DFT results

Compound & Space group & System & Method & Remark & Result & observed \\
\hline
hcp cobalt & P6_3/mmc, No. 194 & - & rev-vdW-DF2 & - & c33 434 GPa; c44 103 GPa; c66 104 GPa & C33 = 373.6 GPa (hcp), C44 = 75.5 GPa (hcp, single crystal), C66 = 70.6 GPa (hexagonal, single crystal, 298 K) \\
brannerite-type magnesium metavanadate & - & - & r2SCAN+rVV10 & - & V/N 10.9 Å³/atom & volume = 11.28 Å³/atom (diffraction) \\
Ag2Nb(S2)(P2S6) & Pnma, No. 62 & - & HSE06+D3 & - & V/N 20.1 Å³/atom & volume = 20.92 Å³/atom (diffraction) \\
Nb2C & Pnma & - & PBE+D3 & - & V/N 13.7 Å³/atom & - \\
B2 GdRh & - & - & LDA & - & speed of sound for longitudinal waves 3.83 km/s; vT 1.58 km/s; θD 199 K & Debye temperature = 198 K (CsCl type, polycrystal, calorimetric, heat pulse calorimetry) \\
dimercury dichloride (HgCl) & I4/mmm, No. 139 & structure relaxed with r2SCAN+rVV10 & G₀W₀@r2SCAN & - & computed band-gap energy 4.03 eV & band gap = 3.5 eV \\
cadmium(II) oxide (CdO) & Fm-3m, No. 225 & - & revPBE+D3 & without LO-TO splitting & maximum zone-center phonon frequency (no LO-TO splitting) 254 cm-1 & highest zone-centre phonon = 262 cm⁻¹ (rocksalt, infrared measurements) \\
calcite calcium carbonate & R-3c, No. 167 & - & optB86b-vdW, Reuss's bound, as under hydrostatic pressure & - & bulk modulus B 77 GPa & bulk modulus = 70.2 GPa (calcite, isotropic average, wave velocity) \\